| formula | space group | expt. | method | modulus of elasticity in shear [GPa] | modulus of elasticity [GPa] |
|---|---|---|---|---|---|
| orthorhombic nickel gallate | Imma | - | r2SCAN+U+rVV10 | 67 | 181 |
| Tl2CuVSe4 | P2/c | - | r2SCAN+rVV10 | 9 | 25 |
| monoclinic NiCu₃Ga | Cm | - | DFT (r2SCAN) | 44 | 122 |
| cubic ordered CdTe₀.₂₅Se₀.₇₅ | P4̄3m | - | r2SCAN+rVV10 | 14 | 39 |
| monoclinic GaAlP₁₂N₂₂ | Pm | - | r2SCAN+rVV10 | 134 | 322 |
| PrC12Br2 | Immm | - | r2SCAN+rVV10 | 66 | 163 |
| Mn2FeCo5Sn2 | I4/mmm | - | DFT (r2SCAN) | 51 | 134 |
| tetragonal iron selenide | I4̄m2 | - | r2SCAN+rVV10 | 17 | 46 |
| SbB3O6 | P212121 | - | r2SCAN+rVV10 | 15 | 35 |
| LiBeSb | P63mc | - | DFT (r2SCAN) | 51 | 118 |
| WZnAl2 | I4/mmm | - | r2SCAN+rVV10 | 122 | 295 |
| hexagonal TiTa₄N₅ | P6̄2m | - | DFT (r2SCAN) | 191 | 477 |
| orthorhombic Th₂ZrO₆ | Immm | - | DFT (r2SCAN) | 87 | 230 |
| B2 RuAl | Pm-3m | shear modulus 106 GPa (polycrystal, experimental column of Table 8), Young's modulus 271 GPa (polycrystal, experimental column of Table 8) | DFT (PBEsol) | 115 | 294 |
| trigonal LiTlBaMgCrO₄(AsO₄)(PO₄) | P3̄ | - | DFT (r2SCAN) | 28 | 71 |
| orthorhombic Ba₂Lu₂Se₅ | Cmc2₁ | - | DFT (r2SCAN) | 21 | 55 |
| rhombohedral AcBN₂ | R3̄c | - | r2SCAN+rVV10 | 50 | 133 |
| cubic Ni₂₄Ir₅ | I4̄3m | - | DFT (r2SCAN) | 80 | 215 |
| tetragonal YZr₄C₄N | I4/mmm | - | DFT (PBEsol) | 162 | 389 |
| tetragonal TiNiPt₂ | P4/mmm | - | DFT (r2SCAN) | 121 | 311 |
| orthorhombic Er₃Rh₂Ge₃ | Cmcm | - | DFT (r2SCAN) | 55 | 142 |
| rhombohedral Sc₂ZrC | R3̄m | - | DFT (r2SCAN) | 31 | 82 |
| triclinic NaLi₂Ga₄SbTe₆ | P1 | - | DFT (r2SCAN) | 14 | 37 |
| tetragonal Fe₂Ti₃O₈ | P4₃2₁2 | - | r2SCAN+U | 36 | 99 |